DFT results

Task: estimate the HSEsol result for TeO2 (Fdd2).
Answer: average volume per atom 15.4 A^3/atom
Measurements on TeO2 (P41212) find a volume of 14.70 Å³/atom (diffraction).

Q: What does AMSET without the carriers' screening of phonons (r²SCAN's bands fitted to HSE06's, with spin-orbit coupling) give for potassium molybdenum oxide (KMo2O4) (P-1) (temperature: 900, bands: hse06, carriers: electrons, doping: 19)?
A: The n-type Seebeck coefficient S (10¹⁹ cm⁻³, 900 K, AMSET) is -602 μV/K, the maximum n-type power factor at 900 K (AMSET) is 2.6 μW/(cm K²), the maximum n-type power factor along the best axis at 900 K (AMSET) is 7.0 μW/(cm K²), the ratio of the maximum n-type power factor along the best axis to the worst-axis power factor at the same carrier concentration (AMSET, 900 K) is 200.4 and the peak n-type ZT at 900 K with an assumed lattice thermal conductivity is 0.22.

Task: estimate the HSE06+D3 result for SbSi3Te6 (R-3).
Answer: theoretical smallest valence-to-conduction band separation at the same k-point 1.42 eV, volumetric mass density 5.34 g/cm^3 and energy above the convex hull of competing phases 16 meV/atom

Task: estimate the r²SCAN+rVV10 result for chalcopyrite-ordered InGaAs2.
Answer: lattice contribution to the thermal conductivity along a at room temperature (Boltzmann transport, r2SCAN functional) 17.28 W/m-K, b-axis κ_l at room temperature obtained by solving the BTE with the r²SCAN functional 17.28 W/m-K, r2SCAN BTE lattice thermal conductivity along c at room temperature 15.34 W/m-K, thermal-conductivity-weighted median phonon mean free path at room temperature from r2SCAN BTE calculations 279.7 nm, lattice contribution to the thermal conductivity at room temperature (directional average, single isotope per element, r2SCAN + BTE) 16.70 W/m-K and τ_4ph⁻¹/τ_tot⁻¹ for heat-carrying modes (r2SCAN-BTE, T = 300 K) 10.0 %
When In0.5Ga0.5As (alloy, F-43m) is measured, the thermal conductivity is 0.05 W/(cm K) (polycrystal, lattice part, minimum of the alloy series).

Task: estimate the r2SCAN result for scandium indium telluride (Sc3InTe6) (R3).
Answer: magnetization M 0.00 Bohr magnetons per atom

Task: estimate the PBE0 result for BaSr7Ga4Nb4O24 (P-43m).
Answer: high-frequency dielectric constant ε_∞ 4.17, frequency of the lowest-lying optic mode at the zone centre -66 cm-1 and wavenumber of the highest vibrational mode at the Brillouin zone center with TO–LO splitting 859 cm-1

Q: What does r²SCAN+rVV10 give for the (10-1) surface of In4GaN5 (P21)?
A: The surface energy γ is 1.78 J/m2.

Q: What does r²SCAN+U give for cesium iron oxide (CsFeO4) (Pnma)?
A: The magnetization M is 0.17 Bohr magnetons per atom.

Task: estimate the r²SCAN+rVV10 result for InGa2Se3S (Cc) (spin-restricted).
Answer: theoretical smallest valence-to-conduction band separation at the same k-point 2.09 eV

Q: What does r²SCAN+rVV10 give for Sn3Te2Se(301) surface (Pnma)?
A: The surface energy γ is 0.32 J/m2.

Q: What does HSE06 give for Cd5Ga2Sb2S5 (Imm2)?
A: The theoretical smallest valence-to-conduction band separation at the same k-point is 1.22 eV and the theoretical E_g (with SOC) is 1.18 eV.

Task: estimate the HSE06 result for SrPa2B2O8 (R-3m).
Answer: theoretical smallest valence-to-conduction band separation at the same k-point 1.50 eV

Task: estimate the r²SCAN+rVV10 result for NOF(100) surface (Pnma).
Answer: surface energy γ 0.11 J/m2

Q: What does r²SCAN with independent particles and HSE06's gap, at long wavelengths give for manganese chromium niobium oxide (MnCrNbO6) (P312) (gap: HSE06, wavelength: 193, thickness: 500)?
A: The zero-frequency IPA refractive index n(0) is 2.64 and the long-wavelength birefringence in the independent-particle approximation is 0.015.

Q: What does HSE06 give for ytterbium osmium platinum antimonide (YbOs3PtSb12) (R-3)?
A: The theoretical smallest valence-to-conduction band separation at the same k-point is 0.65 eV.

Q: What does MPB, on r²SCAN with the gap of HSE06 give for AgGeSbSe3 (Cc)?
A: The minimum waveguide pitch (two guides, λ = 1550 nm) is 859 nm.

Q: What does Boltzmann equation in PET-OMat, on a structure that the potential relaxed and DFT didn't give for lithium manganese oxide (Li2MnO3) (C2/m) (temperature: 300)?
A: The relative weight of the Wigner coherence term in κ_lat at room temperature (BTE with an ML interatomic potential) is 10.00 %, the four-phonon scattering rate normalized to the total rate for heat-carrying phonons at room temperature (BTE with MLP force constants) is 15.0 %, the phonon mean-free-path at a normalised accumulated thermal conductivity of 0.5 at room temperature (Peierls–Boltzmann equation, ML interatomic potential) is 18.9 nm, the a-axis lattice thermal conductivity at room temperature (BTE, machine-learned potential) is 8.22 W/m-K, the lattice contribution to the thermal conductivity along b at room temperature (Boltzmann transport, ML interatomic potential) is 7.43 W/m-K and the lattice thermal conductivity along the c axis at room temperature (BTE, MLIP) is 5.24 W/m-K.

Q: What does r2SCAN give for chalcopyrite ZnSnN2(110) surface?
A: The IP is 5.51 eV.

Q: What does r2SCAN give for intermetallic TiWRe2 (Fm-3m)?
A: The incompressibility is 304 GPa.

Task: estimate the r2SCAN result for AgZn7Al4 (P-3m1).
Answer: ρ(300 K) 8.0 micro-ohm cm

Task: estimate the r2SCAN result for ScTiRuRh (P4mm).
Answer: formation energy from the elements -0.88 eV/atom

Q: What does r2SCAN give for magnesium zinc fluoride (Mg2ZnF6) (P4_2/mnm) (temperature: 300)?
A: The r2SCAN BTE lattice thermal conductivity along c at room temperature is 10.61 W/m-K.

Q: What does r²SCAN+rVV10 give for GePo (P2_13)?
A: The theoretical band gap is 0.47 eV.

Task: estimate the r2SCAN result for Li7Pb2 (P-3m1).
Answer: formation energy from the elements -0.38 eV/atom